r2SCAN gives tetragonal Ti4AuIn3 [P4/mmm] (remark: metallic, and in good metals electrons carry most of the heat) a Wiedemann–Franz estimate of κe at T = 300 K of 24 W m⁻¹ K⁻¹, a bulk modulus divided by modulus of rigidity of 1.71, a P-wave velocity VP of 4.85 km/s, a shear wave velocity of 2.78 km/s, a Debye velocity of 3.09 km/s, a Debye temperature (ΘD) of 348 K and a κL,min of 0.83 W m⁻¹ K⁻¹.

r2SCAN gives antiperovskite Sc3InN [Pm-3m] (remark: metallic, and in good metals electrons carry most of the heat) a Wiedemann–Franz estimate of κe at T = 300 K of 34 W m⁻¹ K⁻¹, a bulk modulus divided by modulus of rigidity of 1.27, a P-wave velocity VP of 6.85 km/s, a shear wave velocity of 4.24 km/s, a Debye velocity of 4.68 km/s, a Debye temperature (ΘD) of 535 K and a κL,min of 1.3 W m⁻¹ K⁻¹.

r2SCAN gives tetragonal TiVAl2 [I4/mmm] (remark: metallic, and in good metals electrons carry most of the heat) a Wiedemann–Franz estimate of κe at T = 300 K of 38 W m⁻¹ K⁻¹, a bulk modulus divided by modulus of rigidity of 1.75, a P-wave velocity VP of 6.99 km/s, a shear wave velocity of 3.99 km/s, a Debye velocity of 4.43 km/s, a Debye temperature (ΘD) of 531 K and a κL,min of 1.4 W m⁻¹ K⁻¹.

r2SCAN gives NiPt [Pmma] (remark: metallic, and in good metals electrons carry most of the heat) a κe at 300 K (Wiedemann–Franz, PBEsol) of 100 W m⁻¹ K⁻¹, a bulk modulus divided by modulus of rigidity of 3.94, a P-wave velocity VP of 4.29 km/s, a shear wave velocity of 1.87 km/s, a Debye velocity of 2.11 km/s, a Debye temperature (ΘD) of 266 K and a κL,min of 0.80 W m⁻¹ K⁻¹.

r2SCAN predicts that tetragonal ZrCuGe2 [P4/nmm] (remark: metallic, and in good metals electrons carry most of the heat) has a Wiedemann–Franz estimate of κe at T = 300 K of 31 W m⁻¹ K⁻¹, a bulk modulus divided by modulus of rigidity of 1.61, a P-wave velocity VP of 5.53 km/s, a shear wave velocity of 3.22 km/s, a Debye velocity of 3.58 km/s, a Debye temperature (ΘD) of 418 K and a κL,min of 1.0 W m⁻¹ K⁻¹.

r2SCAN predicts that Y2NiRu3 [R-3m] (remark: metallic, and in good metals electrons carry most of the heat) has a Wiedemann–Franz estimate of κe at T = 300 K of 20 W m⁻¹ K⁻¹, a bulk modulus divided by modulus of rigidity of 3.23, a P-wave velocity VP of 5.17 km/s, a shear wave velocity of 2.42 km/s, a Debye velocity of 2.72 km/s, a Debye temperature (ΘD) of 315 K and a κL,min of 0.84 W m⁻¹ K⁻¹.

r2SCAN gives monoclinic Ca2Zn3Ga [Cm] (remark: metallic, and in good metals electrons carry most of the heat) a Wiedemann–Franz estimate of κe at T = 300 K of 31 W m⁻¹ K⁻¹, a bulk modulus divided by modulus of rigidity of 1.55, a P-wave velocity VP of 4.60 km/s, a shear wave velocity of 2.71 km/s, a Debye velocity of 3.00 km/s, a Debye temperature (ΘD) of 325 K and a κL,min of 0.74 W m⁻¹ K⁻¹.

r2SCAN predicts that cubic SrYRh4 [F-43m] (remark: metallic, and in good metals electrons carry most of the heat) has a Wiedemann–Franz estimate of κe at T = 300 K of 29 W m⁻¹ K⁻¹, a bulk modulus divided by modulus of rigidity of 2.72, a P-wave velocity VP of 4.87 km/s, a shear wave velocity of 2.42 km/s, a Debye velocity of 2.72 km/s, a Debye temperature (ΘD) of 307 K and a κL,min of 0.78 W m⁻¹ K⁻¹.

r2SCAN predicts that tetragonal NbRh3Ga2 [P4/mmm] (remark: metallic, and in good metals electrons carry most of the heat) has a Wiedemann–Franz estimate of κe at T = 300 K of 69 W m⁻¹ K⁻¹, a bulk modulus divided by modulus of rigidity of 2.18, a P-wave velocity VP of 5.88 km/s, a shear wave velocity of 3.14 km/s, a Debye velocity of 3.50 km/s, a Debye temperature (ΘD) of 431 K and a κL,min of 1.2 W m⁻¹ K⁻¹.

In the lab, NaBi (P4/mmm) shows a Debye temperature of 140 K (tetragonal, calorimetric, low-temperature heat capacity). r2SCAN+rVV10 gives CuAu-type NaBi (remark: metallic, and in good metals electrons carry most of the heat) an electronic thermal conductivity at 300 K from the Wiedemann–Franz law (PBEsol+SOC) of 33 W m⁻¹ K⁻¹, a bulk modulus divided by modulus of rigidity of 2.17, a P-wave velocity VP of 2.82 km/s, a shear wave velocity of 1.50 km/s, a Debye velocity of 1.68 km/s, a Debye temperature (ΘD) of 165 K and a κL,min of 0.35 W m⁻¹ K⁻¹.

r2SCAN gives orthorhombic Sc3Ni4Si4 [Immm] (remark: metallic, and in good metals electrons carry most of the heat) a Wiedemann–Franz estimate of κe at T = 300 K of 21 W m⁻¹ K⁻¹, a bulk modulus divided by modulus of rigidity of 1.49, a P-wave velocity VP of 7.45 km/s, a shear wave velocity of 4.44 km/s, a Debye velocity of 4.91 km/s, a Debye temperature (ΘD) of 606 K and a κL,min of 1.6 W m⁻¹ K⁻¹.

r2SCAN predicts that hexagonal InTaS2 [P-6m2] (remark: metallic, and in good metals electrons carry most of the heat) has a Wiedemann–Franz estimate of κe at T = 300 K of 17 W m⁻¹ K⁻¹, a bulk modulus divided by modulus of rigidity of 1.78, a P-wave velocity VP of 3.75 km/s, a shear wave velocity of 2.12 km/s, a Debye velocity of 2.36 km/s, a Debye temperature (ΘD) of 255 K and a κL,min of 0.59 W m⁻¹ K⁻¹.

r2SCAN predicts that hexagonal ZrTaAlC [P6_3mc] (remark: metallic, and in good metals electrons carry most of the heat) has a Wiedemann–Franz estimate of κe at T = 300 K of 40 W m⁻¹ K⁻¹, a bulk modulus divided by modulus of rigidity of 1.41, a P-wave velocity VP of 6.29 km/s, a shear wave velocity of 3.80 km/s, a Debye velocity of 4.20 km/s, a Debye temperature (ΘD) of 500 K and a κL,min of 1.2 W m⁻¹ K⁻¹.

r2SCAN predicts that rhombohedral TmAu3Al7 [R-3c] (remark: metallic, and in good metals electrons carry most of the heat) has a Wiedemann–Franz estimate of κe at T = 300 K of 40 W m⁻¹ K⁻¹, a bulk modulus divided by modulus of rigidity of 1.69, a P-wave velocity VP of 5.05 km/s, a shear wave velocity of 2.90 km/s, a Debye velocity of 3.23 km/s, a Debye temperature (ΘD) of 369 K and a κL,min of 0.89 W m⁻¹ K⁻¹.

r2SCAN gives cubic Ta3Sn [Pm-3n] (remark: metallic, and in good metals electrons carry most of the heat) a Wiedemann–Franz estimate of κe at T = 300 K of 4.9 W m⁻¹ K⁻¹, a bulk modulus divided by modulus of rigidity of 5.08, a P-wave velocity VP of 4.03 km/s, a shear wave velocity of 1.59 km/s, a Debye velocity of 1.80 km/s, a Debye temperature (ΘD) of 203 K and a κL,min of 0.57 W m⁻¹ K⁻¹.

r2SCAN gives tetragonal MgNi4As2 [P4_2/mnm] (remark: metallic, and in good metals electrons carry most of the heat) a Wiedemann–Franz estimate of κe at T = 300 K of 24 W m⁻¹ K⁻¹, a bulk modulus divided by modulus of rigidity of 3.45, a P-wave velocity VP of 5.34 km/s, a shear wave velocity of 2.44 km/s, a Debye velocity of 2.75 km/s, a Debye temperature (ΘD) of 346 K and a κL,min of 1.0 W m⁻¹ K⁻¹.

r2SCAN gives tetragonal CaRhSi3 [I4mm] (remark: metallic, and in good metals electrons carry most of the heat) a Wiedemann–Franz estimate of κe at T = 300 K of 22 W m⁻¹ K⁻¹, a bulk modulus divided by modulus of rigidity of 2.77, a P-wave velocity VP of 6.09 km/s, a shear wave velocity of 3.01 km/s, a Debye velocity of 3.38 km/s, a Debye temperature (ΘD) of 390 K and a κL,min of 1.0 W m⁻¹ K⁻¹.

r2SCAN gives hexagonal YPt2Sn [P6_3/mmc] (remark: metallic, and in good metals electrons carry most of the heat) a Wiedemann–Franz estimate of κe at T = 300 K of 43 W m⁻¹ K⁻¹, a bulk modulus divided by modulus of rigidity of 2.61, a P-wave velocity VP of 4.16 km/s, a shear wave velocity of 2.10 km/s, a Debye velocity of 2.35 km/s, a Debye temperature (ΘD) of 257 K and a κL,min of 0.63 W m⁻¹ K⁻¹.

r2SCAN gives CsCl-type LaMg (remark: metallic, and in good metals electrons carry most of the heat) a Wiedemann–Franz estimate of κe at T = 300 K of 12 W m⁻¹ K⁻¹, a bulk modulus divided by modulus of rigidity of 1.65, a P-wave velocity VP of 3.80 km/s, a shear wave velocity of 2.20 km/s, a Debye velocity of 2.44 km/s, a Debye temperature (ΘD) of 230 K and a κL,min of 0.46 W m⁻¹ K⁻¹.

r2SCAN gives tetragonal Sc3Pd2Cu [P4/mmm] (remark: metallic, and in good metals electrons carry most of the heat) a Wiedemann–Franz estimate of κe at T = 300 K of 47 W m⁻¹ K⁻¹, a bulk modulus divided by modulus of rigidity of 2.55, a P-wave velocity VP of 5.13 km/s, a shear wave velocity of 2.60 km/s, a Debye velocity of 2.92 km/s, a Debye temperature (ΘD) of 334 K and a κL,min of 0.85 W m⁻¹ K⁻¹.

r2SCAN gives tetragonal NbIn2 [P4/mmm] (remark: metallic, and in good metals electrons carry most of the heat) a Wiedemann–Franz estimate of κe at T = 300 K of 38 W m⁻¹ K⁻¹, a bulk modulus divided by modulus of rigidity of 2.65, a P-wave velocity VP of 4.27 km/s, a shear wave velocity of 2.14 km/s, a Debye velocity of 2.40 km/s, a Debye temperature (ΘD) of 257 K and a κL,min of 0.61 W m⁻¹ K⁻¹.

r2SCAN predicts that hexagonal SrPd3Ag2 [P6/mmm] (remark: metallic, and in good metals electrons carry most of the heat) has a Wiedemann–Franz estimate of κe at T = 300 K of 65 W m⁻¹ K⁻¹, a bulk modulus divided by modulus of rigidity of 2.30, a P-wave velocity VP of 4.24 km/s, a shear wave velocity of 2.22 km/s, a Debye velocity of 2.49 km/s, a Debye temperature (ΘD) of 275 K and a κL,min of 0.66 W m⁻¹ K⁻¹.

r2SCAN gives tetragonal MgPtZn2 [I4/mmm] (remark: metallic, and in good metals electrons carry most of the heat) a Wiedemann–Franz estimate of κe at T = 300 K of 94 W m⁻¹ K⁻¹, a bulk modulus divided by modulus of rigidity of 2.39, a P-wave velocity VP of 4.43 km/s, a shear wave velocity of 2.30 km/s, a Debye velocity of 2.57 km/s, a Debye temperature (ΘD) of 313 K and a κL,min of 0.84 W m⁻¹ K⁻¹.

Experiment gives Th (Fm-3m) a longitudinal speed of sound of 2850 m/s (fcc), a transverse speed of sound of 1.57 km/s and a Debye temperature of 163 K (fcc). r2SCAN gives Th [Fm-3m] (remark: metallic, and in good metals electrons carry most of the heat) a Wiedemann–Franz estimate of κe at T = 300 K of 58 W m⁻¹ K⁻¹, a bulk modulus divided by modulus of rigidity of 1.34, a P-wave velocity VP of 3.04 km/s, a shear wave velocity of 1.86 km/s, a Debye velocity of 2.05 km/s, a Debye temperature (ΘD) of 192 K and a κL,min of 0.37 W m⁻¹ K⁻¹.

r2SCAN predicts that Nb2AuC [R3m] (remark: metallic, and in good metals electrons carry most of the heat) has a Wiedemann–Franz estimate of κe at T = 300 K of 19 W m⁻¹ K⁻¹, a bulk modulus divided by modulus of rigidity of 3.01, a P-wave velocity VP of 5.15 km/s, a shear wave velocity of 2.47 km/s, a Debye velocity of 2.78 km/s, a Debye temperature (ΘD) of 336 K and a κL,min of 0.92 W m⁻¹ K⁻¹.

r2SCAN gives ScTa2Al4 [I4/mmm] (remark: metallic, and in good metals electrons carry most of the heat) a Wiedemann–Franz estimate of κe at T = 300 K of 37 W m⁻¹ K⁻¹, a bulk modulus divided by modulus of rigidity of 1.46, a P-wave velocity VP of 6.05 km/s, a shear wave velocity of 3.62 km/s, a Debye velocity of 4.01 km/s, a Debye temperature (ΘD) of 458 K and a κL,min of 1.1 W m⁻¹ K⁻¹.

r2SCAN predicts that MgPt6Al [P4/mmm] (remark: metallic, and in good metals electrons carry most of the heat) has a Wiedemann–Franz estimate of κe at T = 300 K of 38 W m⁻¹ K⁻¹, a bulk modulus divided by modulus of rigidity of 2.47, a P-wave velocity VP of 4.52 km/s, a shear wave velocity of 2.32 km/s, a Debye velocity of 2.60 km/s, a Debye temperature (ΘD) of 314 K and a κL,min of 0.84 W m⁻¹ K⁻¹.

r2SCAN gives orthorhombic Zr3Cu4Si4 [Immm] (remark: metallic, and in good metals electrons carry most of the heat) a Wiedemann–Franz estimate of κe at T = 300 K of 16 W m⁻¹ K⁻¹, a bulk modulus divided by modulus of rigidity of 1.69, a P-wave velocity VP of 6.56 km/s, a shear wave velocity of 3.77 km/s, a Debye velocity of 4.19 km/s, a Debye temperature (ΘD) of 507 K and a κL,min of 1.3 W m⁻¹ K⁻¹.

r2SCAN gives Ta2PtAl3 [R-3m] (remark: metallic, and in good metals electrons carry most of the heat) a Wiedemann–Franz estimate of κe at T = 300 K of 40 W m⁻¹ K⁻¹, a bulk modulus divided by modulus of rigidity of 1.53, a P-wave velocity VP of 5.63 km/s, a shear wave velocity of 3.33 km/s, a Debye velocity of 3.69 km/s, a Debye temperature (ΘD) of 441 K and a κL,min of 1.1 W m⁻¹ K⁻¹.

r2SCAN predicts that tetragonal TaW2Mo3 [P4/mmm] (remark: metallic, and in good metals electrons carry most of the heat) has a Wiedemann–Franz estimate of κe at T = 300 K of 150 W m⁻¹ K⁻¹, a bulk modulus divided by modulus of rigidity of 2.16, a P-wave velocity VP of 5.58 km/s, a shear wave velocity of 2.99 km/s, a Debye velocity of 3.34 km/s, a Debye temperature (ΘD) of 394 K and a κL,min of 1.0 W m⁻¹ K⁻¹.

r2SCAN gives tetragonal MnCoAl2 [P4/mmm] (remark: metallic, and in good metals electrons carry most of the heat) a κe at 300 K (Wiedemann–Franz, PBEsol) of 74 W m⁻¹ K⁻¹, a bulk modulus divided by modulus of rigidity of 1.31, a P-wave velocity VP of 6.84 km/s, a shear wave velocity of 4.20 km/s, a Debye velocity of 4.64 km/s, a Debye temperature (ΘD) of 595 K and a κL,min of 1.6 W m⁻¹ K⁻¹.

r2SCAN+rVV10 predicts that rhombohedral La8AsSe3S4 [R-3m] (remark: metallic, and in good metals electrons carry most of the heat) has an electronic thermal conductivity at 300 K from the Wiedemann–Franz law (r2SCAN) of 20 W m⁻¹ K⁻¹, a bulk modulus divided by modulus of rigidity of 1.90, a P-wave velocity VP of 4.77 km/s, a shear wave velocity of 2.65 km/s, a Debye velocity of 2.95 km/s, a Debye temperature (ΘD) of 294 K and a κL,min of 0.63 W m⁻¹ K⁻¹.